r²SCAN, Reuss's bound at 300 K gives CaGe2O5 (C2/c) a Reuss bulk modulus KR at room temperature (r2SCAN) of 102.2 GPa. r²SCAN, Reuss's bound at 300 K gives LaRuOsSi2 (I-4m2) a Reuss bulk modulus KR at room temperature (r2SCAN) of 121.0 GPa. r²SCAN, Reuss's bound at 300 K gives Ca1 O4 Sc2 (Fd-3m) a Reuss bulk modulus KR at room temperature (r2SCAN) of 140.3 GPa. r²SCAN+rVV10, Reuss's bound at 300 K gives Cs1 Sc1 Te2 (R-3m) a Reuss bulk modulus KR at room temperature (r2SCAN) of 31.7 GPa. r²SCAN, Reuss's bound at 300 K gives Ge4 Hf8 Pd1 Te8 (R-3m) a Reuss bulk modulus KR at room temperature (r2SCAN) of 53.5 GPa. r²SCAN, Reuss's bound at 300 K gives Nd1 O4 Ta1 (I222) a Reuss bulk modulus KR at room temperature (r2SCAN) of 115.8 GPa. r²SCAN, Reuss's bound at 300 K predicts that Ti4W8Au3 (I4/mmm) has a Reuss bulk modulus KR at room temperature (r2SCAN) of 216.4 GPa. r²SCAN+rVV10, Reuss's bound at 300 K predicts that Cl4 Li2 Mg1 (Fd-3m) has a Reuss bulk modulus KR at room temperature (r2SCAN) of 31.6 GPa. r²SCAN, Reuss's bound at 300 K predicts that La2 N9 Re1 Sr1 W2 (P3c1) has a Reuss bulk modulus KR at room temperature (r2SCAN) of 151.1 GPa. As measured, SiC (F-43m) has a bulk modulus of 224 GPa (β (cubic)). r²SCAN, Reuss's bound at 300 K predicts that β-SiC has a Reuss bulk modulus KR at room temperature (r2SCAN) of 221.0 GPa. r²SCAN, Reuss's bound at 300 K predicts that YZrAs2 (R-3m) has a Reuss bulk modulus KR at room temperature (r2SCAN) of 98.8 GPa. As measured, HfO2 (Pbca) has a bulk modulus of 220 GPa (at room temperature, by x-ray diffraction under pressure). r²SCAN, Reuss's bound at 300 K gives orthorhombic-I HfO2 (Pbca) a Reuss bulk modulus KR at room temperature (r2SCAN) of 233.9 GPa. r²SCAN, Reuss's bound at 300 K gives S8 V5 (C2/m) a Reuss bulk modulus KR at room temperature (r2SCAN) of 49.7 GPa. r²SCAN, Reuss's bound at 300 K predicts that Ag1 S8 Ta4 (P6_3/mmc) has a Reuss bulk modulus KR at room temperature (r2SCAN) of 38.9 GPa. r²SCAN+rVV10, Reuss's bound at 300 K predicts that Co2 Ga1 Sb1 Ta2 (I-42d) has a Reuss bulk modulus KR at room temperature (r2SCAN) of 188.1 GPa. r²SCAN, Reuss's bound at 300 K gives Bi1 N12 Ni11 Zr36 (Pmm2) a Reuss bulk modulus KR at room temperature (r2SCAN) of 155.6 GPa. r²SCAN, Reuss's bound at 300 K gives Ba4 O12 Sc3 Tc1 (Im-3m) a Reuss bulk modulus KR at room temperature (r2SCAN) of 131.3 GPa. Experimentally, NiO (Fm-3m) has a bulk modulus of 196 GPa (NaCl type, mean cation polyhedral modulus, equals crystal's by symmetry). r²SCAN, Reuss's bound at 300 K gives cubic NiO a Reuss bulk modulus KR at room temperature (r2SCAN) of 207.1 GPa. Experiment gives Fe2O3 (R-3c) a bulk modulus of 206.6 GPa (corundum). r²SCAN, Reuss's bound at 300 K gives alpha-Fe2O3 (R-3c) a Reuss bulk modulus KR at room temperature (r2SCAN) of 202.1 GPa. r²SCAN, Reuss's bound at 300 K predicts that Mn1 N3 Ti2 (P-3m1) has a Reuss bulk modulus KR at room temperature (r2SCAN) of 223.0 GPa. r²SCAN, Reuss's bound at 300 K gives Ce1 Mg1 N6 Zr3 (P2_1/m) a Reuss bulk modulus KR at room temperature (r2SCAN) of 193.4 GPa.